Ir incorporated on the Ru sublattice in KRuO$_{3}$ in R-3m, #166 (1 in 8) was studied in r2SCAN-L, where its density of states within about 0.4 eV of the Fermi energy equals 0.369 states/eV per atom. Within rMS-RPBEl, a neutral Si-on-Nb antisite (site 1 of 3) in Nb10Si6C in P-31m (34-atom cell) is found to have a density of states within about 0.4 eV of the Fermi energy of 0.448 states/eV per atom. Within DSH, a neutral Si vacancy in SnGe3Si2N8 in R-3m (56-atom cell) is found to have a computed maximum gap around the Fermi energy of 1.178 eV, a computed energy gap between occupied and unoccupied states of 0.526 eV, a total magnetization of the cell of 4 μ_B and a highest spin magnetic moment among all atomic sites of 0.658 μ_B. Within r2SCAN, Fe$_{3}$Al$_{2}$B$_{2}$ in Cmmm, #65 is found to have an enthalpy of formation of -0.26 eV/atom. A neutral Al vacancy (site 3 of 4) in In2Al4N3P3 in P3m1 (48-atom cell, from the pure elements) was studied in PET-OMat-S (machine-learned potential), where its formation energy equals 4.77 eV. Within HSE06, AgGaS$_{2}$ in P3m1, #156 is found to have an atomic volume of 18.9 A^3/atom. Experiment gives AgGaS2 (I-42d) a volume of 21.30 Å³/atom (diffraction). Zn$_{3}$V$_{2}$O$_{8}$ in Cmce, #64 was studied in LDA+U, where its computed maximum gap around the Fermi energy equals 2.949 eV and its computed energy gap between occupied and unoccupied states equals 2.949 eV. Measurements on it find a band gap of 2.96 eV (powder, UV-vis absorption edge with integrating sphere). Within HSE06, a neutral missing Ca atom in Ca$_{2}$CrPO$_{7}$ in Cm, #8 (33-atom cell) is found to have a computed maximum gap around the Fermi energy of 1.668 eV, a computed energy gap between occupied and unoccupied states of 0.787 eV, a total magnetization of the cell of 1 μ_B and a highest spin magnetic moment among all atomic sites of 0.796 μ_B.